[r²SCAN] Ti5Sn3 (P63/mcm), Au substituting for Sn, 1 in 12: lattice parameter a = 8.020 Å, lattice parameter c = 5.412 Å, average distance from the dopant site to its 11 nearest neighbors = 2.869 Å, change in average atomic volume = -0.803 %
[r²SCAN] ordered ZrW0.5Mo1.5 (R-3m), Nb incorporated on the W sublattice (NbW), substituted fraction x = 1/4: lattice parameter a = 5.366 Å, lattice parameter c = 13.28 Å, average distance from the dopant site to its 6 nearest neighbors = 2.720 Å, change in average atomic volume = 0.571 %
[r²SCAN] CrMnO4 (Cmcm), Sc incorporated on the Cr sublattice (ScCr), substituted fraction x = 1/6 (remark: not the ground state): lattice parameter a = 5.632 Å, lattice parameter b = 8.136 Å, lattice parameter c = 6.281 Å, average distance from the dopant site to its 4 nearest neighbors = 1.964 Å, change in average atomic volume = -1.363 %
[HSE06] orthorhombic magnesium metasilicate perovskite: lattice parameter a = 4.923 Å, lattice parameter b = 6.888 Å, lattice parameter c = 4.768 Å; vs experiment: a = 4.929, b = 6.897, c = 4.775 Å (diffraction, on the paper's own axes)
[r²SCAN] RhAl3 (P42/mnm): lattice parameter a = 6.517 Å, lattice parameter c = 6.361 Å
[PBEsol] MnCu2Al Heusler alloy (Fm-3m): lattice parameter a = 5.847 Å, density = 6.944 g cm⁻³, mean NN distance = 2.532 Å, average distance between Cu and its 8 nearest neighbours = 2.532 Å; vs experiment: a = 5.937 Å (L2_1 Heusler), density 6.6 g/cm³ (β, ordered Heusler, calculated from X-ray structure)
[r2SCAN+D3(BJ)] W2TiMoSe8 (Cm), Zr incorporated on the W sublattice (ZrW) (site 2 of 2), substituted fraction x = 1/4: lattice parameter a = 26.32 Å, lattice parameter b = 3.384 Å, lattice parameter c = 5.899 Å, average distance from the dopant site to its 6 nearest neighbors = 2.631 Å, change in average atomic volume = 2.659 %
[r²SCAN] Zr4GaN3 (P6_3/mmc): lattice parameter a = 3.248 Å, lattice parameter c = 24.64 Å
[r²SCAN] La5Pb3S (P63/mcm), Bi substituting for Pb, 1 in 12: lattice parameter a = 9.675 Å, lattice parameter c = 7.127 Å, average distance from the dopant site to its 13 nearest neighbors = 3.731 Å, change in average atomic volume = -0.206 %
[r²SCAN] WCrFe (Imma): lattice parameter a = 4.622 Å, lattice parameter b = 4.844 Å, lattice parameter c = 6.592 Å
[r²SCAN] thallous chloroplatinate (Tl2PtCl6) (Fm-3m): lattice parameter a = 9.845 Å; vs experiment: a = 9.78 Å (K2PtCl6 type (J1_1))
[r²SCAN] La2Pt4AlGe3 (P-4m2): lattice parameter a = 4.355 Å, lattice parameter c = 10.23 Å
[HSE06] thortveitite (Sc2Si2O7) (C2/m), Ru substituting for Sc, 1 in 8: lattice parameter a = 6.470 Å, lattice parameter b = 8.485 Å, lattice parameter c = 4.683 Å, average distance from the dopant site to its 6 nearest neighbors = 2.076 Å, change in average atomic volume = -0.636 %
[r2SCAN+rVV10] HfPd3Te7Se (P3m1), Ni incorporated on the Pd sublattice (NiPd) (site 3 of 3), substituted fraction x = 1/9: lattice parameter a = 3.972 Å, lattice parameter c = 22.50 Å, average distance from the dopant site to its 6 nearest neighbors = 2.578 Å, change in average atomic volume = -0.729 %
[r²SCAN] Ru2RhPt (P4mm): lattice parameter a = 2.698 Å, lattice parameter c = 7.717 Å
[PBEsol] MgInBi (Pnma): lattice parameter a = 7.772 Å, lattice parameter b = 5.008 Å, lattice parameter c = 8.529 Å, density = 6.965 g cm⁻³, mean NN distance = 3.040 Å, minimum distance between any two atoms = 2.976 Å
[r²SCAN] anosovite-type tritantalum pentanitride, Sn incorporated on the Ta sublattice (SnTa) (site 2 of 2), substituted fraction x = 1/18: lattice parameter a = 3.876 Å, lattice parameter b = 10.31 Å, lattice parameter c = 10.30 Å, average distance from the dopant site to its 6 nearest neighbors = 2.161 Å, change in average atomic volume = 0.655 %
[r2SCAN+rVV10] 4Hb-tantalum(IV) selenide, Fe incorporated on the Ta sublattice (FeTa) (site 2 of 2), substituted fraction x = 1/12: lattice parameter a = 3.451 Å, lattice parameter c = 25.36 Å, average distance from the dopant site to its 6 nearest neighbors = 2.470 Å, change in average atomic volume = -0.694 %
[r²SCAN] Ir3Si (I4/mcm), Rh incorporated on the Ir sublattice (RhIr) (13-fold site), substituted fraction x = 1/24: lattice parameter a = 5.241 Å, lattice parameter c = 7.977 Å, average distance from the dopant site to its 13 nearest neighbors = 2.732 Å, change in average atomic volume = -0.134 %
[PBEsol] Mn3Ge (P6_3/mmc), In incorporated on the Ge sublattice (InGe), dopant: In, 25%: lattice parameter a = 5.153 Å, lattice parameter c = 4.132 Å, average distance from the dopant site to its 12 nearest neighbors = 2.619 Å, change in average atomic volume = 3.364 %
[r²SCAN] ScTl2BiS4 (P2/m), Ge incorporated on the Bi sublattice (GeBi), substituted fraction x = 1/4: lattice parameter a = 6.835 Å, lattice parameter b = 3.892 Å, lattice parameter c = 7.767 Å, average distance from the dopant site to its 6 nearest neighbors = 2.581 Å, change in average atomic volume = -2.465 %
[r²SCAN] LaIrGeN (P4/nmm): lattice parameter a = 4.064 Å, lattice parameter c = 8.467 Å, density = 9.923 g cm⁻³, mean NN distance = 2.137 Å, minimum distance between any two atoms = 1.885 Å
[r²SCAN] Al4NP3 (Cm), O incorporated on the N sublattice (ON), dopant: O, 16.7%: lattice parameter a = 12.15 Å, lattice parameter b = 3.730 Å, lattice parameter c = 6.356 Å, change in average atomic volume = 0.954 %
[r²SCAN] Ta4Nb4Mo (I4/mmm): lattice parameter a = 9.875 Å, lattice parameter c = 3.269 Å, density = 12.41 g cm⁻³, mean NN distance = 2.805 Å, minimum distance between any two atoms = 2.789 Å
[r²SCAN] CuHg2InSe4 (Cm): lattice parameter a = 15.75 Å, lattice parameter b = 4.228 Å, lattice parameter c = 7.298 Å
[r²SCAN] VAl5 (P6_322): lattice parameter a = 4.855 Å, lattice parameter c = 8.839 Å, density = 3.420 g cm⁻³, mean NN distance = 2.735 Å, minimum distance between any two atoms = 2.731 Å
[r²SCAN] SrHfZr2N4 (R3m), Mo incorporated on the Zr sublattice (MoZr) (site 2 of 2), substituted fraction x = 1/8: lattice parameter a = 3.279 Å, lattice parameter c = 33.41 Å, average distance from the dopant site to its 6 nearest neighbors = 2.310 Å, change in average atomic volume = -0.995 %
[r²SCAN] La2Ni2SbP (P-6m2), Pt substituting for Ni (next to 3 Sb), 1 in 8: lattice parameter a = 4.246 Å, lattice parameter c = 8.399 Å, average distance from the dopant site to its 3 nearest neighbors = 2.574 Å, change in average atomic volume = 1.344 %
[r²SCAN] Ni2B (I4/mcm): lattice parameter a = 4.924 Å, lattice parameter c = 4.221 Å, density = 8.322 g cm⁻³, mean NN distance = 2.111 Å, average distance between B and its 10 nearest neighbours = 2.112 Å; vs experiment: a = 4.993, c = 4.249 Å (CuAl2 type), density 7.9 g/cm³ (298 K)
[r²SCAN] ZrTa3Ga2 (Fmm2): lattice parameter a = 5.166 Å, lattice parameter b = 9.071 Å, lattice parameter c = 8.953 Å, density = 12.25 g cm⁻³, mean NN distance = 2.679 Å, minimum distance between any two atoms = 2.583 Å
[PBEsol] Li2EuGeS4 (I-42m): lattice parameter a = 6.490 Å, lattice parameter c = 7.468 Å, density = 3.872 g cm⁻³, mean NN distance = 2.375 Å, minimum distance between any two atoms = 2.227 Å; vs experiment: a = 6.545, c = 7.696 Å (tetragonal, 173 K), density 3.694 g/cm³ (tetragonal, 173 K, calculated from X-ray cell)
[r²SCAN] Au2GeSb (R-3m): lattice parameter a = 3.961 Å, lattice parameter c = 18.65 Å